DFT results

SnNi2Sb, thin film exposing the (010) face, thickness ≈ 10 Å, indices referred to the ordered cell, Au substituted for the outermost Sn
functional: N12
E_vac − EF: 4.44 eV

InKGe2O6 (space group No. 15), S-on-O substitution (site 2 of 3), on 1 of 24 sublattice sites
functional: r²SCAN
a: 10.43 Å
b-axis length: 9.544 Å
cell length c: 5.756 Å
avg. dopant–NN distance (2 neighbors): 2.185 Å
ΔV_atom/V_atom: 2.542 %

PtTmP (space group No. 187)
functional: LDA+U
magnetization M: 0.44 μB/atom

InZnNO (space group No. 29)
functional: r²SCAN+D3(BJ)-ATM
mean atomic volume: 13.6 Å^3/atom

calcium metagermanate perovskite (space group No. 62)
functional: HSE06
mean atomic volume: 10.3 Å^3/atom
measured: volume 10.32 Å³/atom (diffraction)

IrCoMo6 (space group No. 200)
functional: PBEsol
mean atomic volume: 14.6 Å^3/atom

Cu4NiCo (space group No. 166), (11-20) face, 3.8 Å slab
functional: r²SCAN
DOS within ~0.2 eV of EF: 0.536 states/eV per atom
spin polarization around the Fermi energy: -32.99 %
highest spin magnetic moment among all atomic sites: 1.893 μ_B

Al4GaCu7 (space group No. 2)
functional: HSE06
remark: doubtful: it includes the strain energy of another functional's geometry
E_f: -0.18 eV/atom

BaFe2Al9 (space group P6/mmm), Pt substituting for Fe, 1 in 4
functional: HSE06
DOS within ~0.4 eV of EF: 0.319 states/eV per atom

Ba2SH2 (space group No. 164), (10-11) face, 10.2 Å slab
functional: LDA
conduction band minimum below the vacuum level: 1.20 eV

Zn2PdLaSi (space group No. 44)
functional: PET-OMat-S (machine-learned potential)
remark: without LO-TO splitting
maximum zone-center phonon frequency (no LO-TO splitting): 291 cm-1

LaCrAs2 (space group R-3m), (11-20) surface, 6.0 Å film
functional: r²SCAN
DOS within ~0.2 eV of EF: 0.504 states/eV per atom
spin polarization around the Fermi energy: 56.17 %
highest spin magnetic moment among all atomic sites: 3.517 μ_B

Ba3Sr2In4 (space group P-3m1), Hf substituting for Sr, 1 in 8
functional: r²SCAN+SOC
DOS within ~0.4 eV of EF: 0.692 states/eV per atom

Zn3Cd3S2Se4 (space group No. 6)
functional: r²SCAN
computed maximum gap around the Fermi energy: 1.241 eV
computed E_gap (HOMO-LUMO): 1.241 eV

In4P3As (space group No. 156)
functional: HSE06
computed band gap: 1.05 eV

Ru6TiSc5 (space group No. 65)
functional: HSE06
DOS within ~0.4 eV of EF: 0.499 states/eV per atom

MgSc3Ru2 (space group P4/mmm), (110) surface, 6.8 Å film
functional: HISS
remark: doubtful: it includes the strain energy of another functional's geometry
specific surface energy: 1.87 J/m^2

SrPtCuAs2 (space group P4/nmm), neutral Cu vacancy, 30-atom cell
functional: r²SCAN
DOS within ~0.4 eV of EF: 0.312 states/eV per atom

Ga9Ag2Mg3 (space group No. 71), Li-on-Ag substitution, 25% Li substitution
functional: HSE06
DOS within ~0.4 eV of EF: 0.246 states/eV per atom

BiCu, Ge-on-Bi substitution (11-fold site) in a sheet, on 1 of 16 sublattice sites
functional: r²SCAN+SOC
remark: doubtful
E_vac − EF: 3.87 eV

ZrAuGa (space group P63mc), (11-20) surface, 6.5 Å film
functional: HSE03
DOS within ~0.2 eV of EF: 0.812 states/eV per atom

Al2Ga2Mg (space group No. 139)
functional: r²SCAN
mean atomic volume: 18.6 Å^3/atom

MnLiF4 (space group No. 14), (010) face, 11.6 Å slab
functional: LDA+U
highest spin magnetic moment among all atomic sites: 3.713 μ_B

Mg4SeTe3 (space group No. 160)
functional: r²SCAN
mean atomic volume: 31.7 Å^3/atom